- SbPO4 (P21/m), sheet, 2 layers: PBE+D3(BJ) E_vac − E_CBM 2.41 eV
- Ba₂N (R3̄m), (101̄1) face, 10.1 Å film: PET-OMAD-S (machine-learned potential) surface formation energy 0.16 J/m²
- ZrO2 (P42/nmc), (100) surface, 14.3 Å film: DFT (r2SCAN) (remark: doubtful: the cells may differ in a second way, such as a distortion that only some of them made, so their differences needn't come from the stated change) E_vac − E_CBM 2.02 eV; vs experiment: ZrO2 (phase not stated): electron affinity = 2.07 eV
- ordered Cs₀.₅K₀.₅HF₂ (I422): DFT (PBEsol) cell parameter a 5.925 Å, cell length c 7.322 Å, volumetric mass density 3.230 g/cm3, ⟨d_NN⟩ 1.596 Å, shortest nearest-neighbor distance 1.148 Å
- NaLiSiH6 (F-43m), (110) surface, 10.0 Å film: PBE+D3(BJ) valence band maximum below the vacuum level 4.78 eV
- α-cristobalite SiO₂, neutral H interstitial (Hᵢ), 24-atom cell: HSE06@PBE theoretical largest energy gap near the Fermi level 5.028 eV, theoretical E_gap (HOMO-LUMO) 5.028 eV, total magnetization of the cell 1 Bohr magnetons, largest local magnetic moment (spin contribution) 0.262 Bohr magnetons; vs experiment: undoped SiO2 (amorphous): band gap = 8.9 eV (approximate)
- SnSiO4 (Cmmm), N substituting for O (4-fold site), under +3% of biaxial strain in the (010) plane ({110} on the underlying tetragonal axes), 12.5% N: DFT (PBE) cell parameter a 6.516 Å, lattice parameter b 6.519 Å, cell length c 3.067 Å, avg. dopant–NN distance (4 neighbors) 2.081 Å, relative change in volume per atom 0.741 %
- In₃AsSb₂ (I4̄m2), (1 0 0) face, 9.1 Å film: DFT (PBEsol) ⟨d_NN⟩ 2.725 Å, film thickness (nucleus to nucleus) 7.493 Å, shortest nearest-neighbor distance 2.610 Å
- MgAu, (110) slab, about 9 Å thick, with Cd for the outermost Mg: DFT (PBEsol) DOS within ~0.2 eV of E_F 0.332 states/eV per atom
- ordered Hf₁.₅Ti₀.₅CN (P4mm), (1 1 0) face, 11.4 Å film: DFT (r2SCAN) DOS within ~0.2 eV of E_F 0.224 states/eV per atom
- ordered InP₀.₅As₀.₅ (Pmn2₁): PET-OMat-S (machine-learned potential) mean atomic volume 28.0 Å³ per atom
- PdSeS (Pca2₁), (0 1 0) face, 11.7 Å film: DFT (PBEsol) surface formation energy 0.60 J/m²
- MnFeNi₂ (I4̄m2), (1 0 0) face, 3.5 Å film: DFT (PBEsol) (remark: not the ground state) ⟨d_NN⟩ 2.346 Å, film thickness (nucleus to nucleus) 2.601 Å, shortest nearest-neighbor distance 2.270 Å
- ordered Ba₀.₂₅Sr₀.₇₅SnO₃ (Pmm2): DFT (PBEsol) effective mass of electrons 0.33 m₀
- ScGe2NbO8 (I-4), Sb substituting for Ge (site 1 of 2), 1 in 4: DFT (LDA) theoretical largest energy gap near the Fermi level 1.735 eV, theoretical E_gap (HOMO-LUMO) 0.000 eV
- Ni₂B (I4/mcm): DFT (PBEsol) mean atomic volume 8.5 Å³ per atom; vs experiment: volume = 8.82 Å³/atom (diffraction)
- Ta₂WRu (P4/mmm): WC DOS within ~0.2 eV of E_F 0.430 states/eV per atom, Fermi-surface average of v_F 3.841 10⁵ m/s
- YRu₃B₂ (P6/mmm): MACE-MPA-0 (machine-learned potential) mean atomic volume 13.3 Å³ per atom; vs experiment: volume = 13.13 Å³/atom (diffraction)
- HInO2 (Pmn21), (100) surface, 6.7 Å film: DFT (r2SCAN) film thickness (nucleus to nucleus) 5.386 Å, shortest nearest-neighbor distance 1.017 Å
- hexagonal GeSb2Te4 (R-3m), (10-11) surface, 7.5 Å film: DFT (PBE) (remark: doubtful) film thickness (nucleus to nucleus) 8.246 Å
- alpha-PbO2-type GeO2 (Pbcn), (100) surface, 4.4 Å film: DFT (PBE) E_vac − E_CBM 5.91 eV
- rock-salt YS (Fm3̄m), (0 0 1) face, 16.6 Å film: r²SCAN+rVV10 work function φ 2.31 eV
- Zr₂HfGeO₈ (I4̄): DFT (PBE) (remark: doubtful: it includes the strain energy of another functional's geometry) ΔH_mix relative to ZrGeO₄ (I41/a) and ZrHfO₄ (I41/a) -15.39 meV atom⁻¹
- CoNi₃Si₈ (Pm3̄m): DFT (PBE) ΔH_f -0.41 eV atom⁻¹
- W₃Ge₂Si₄ (Fmm2), neutral Ge-on-W antisite defect (Ge(W)) (next to 2 Ge and 8 Si), 27-atom cell: DFT (PBE) mean radial displacement of the defect's first coordination shell (positive outward) 0.062 Å, maximum host-atom displacement 0.085 Å
- MnNiAs₂O₆ (R3m): PET-OMat-S (machine-learned potential) bulk elastic modulus 76 GPa
- KIn2Ga2 (I4/mmm), (100) surface, 11.5 Å film: DFT (r2SCAN) (remark: doubtful: it includes the strain energy of another functional's geometry) surface formation energy 0.53 J/m²
- Ru₃Pt (Pm3̄m), (1 1 1) face, 6.6 Å film: DFT (PBEsol) theoretical band gap 0.00 eV
- Zr₂CN (R3̄m), N-site Se (Se(N)), 1 in 7: DFT (r2SCAN) substitution energy 3.38 eV
- Mn₃Ir, (0001) slab, about 8 Å thick, with Mg for the outermost Mn: PW91 work function φ 3.78 eV
- CaY₂Te₂Se₂ (P2/m), Se-site Bi (Bi(Se)), 1 in 8: DFT (PBEsol) cell parameter a 7.156 Å, lattice parameter b 4.281 Å, cell length c 7.314 Å, avg. dopant–NN distance (4 neighbors) 3.073 Å, relative change in volume per atom 1.875 %
- ordered Si₁.₅Ge₀.₅C (Pm), Ge-site As (As(Ge)) (site 1 of 2), 1 in 4: DFT (PBE) DOS within ~0.4 eV of E_F 0.136 states/eV per atom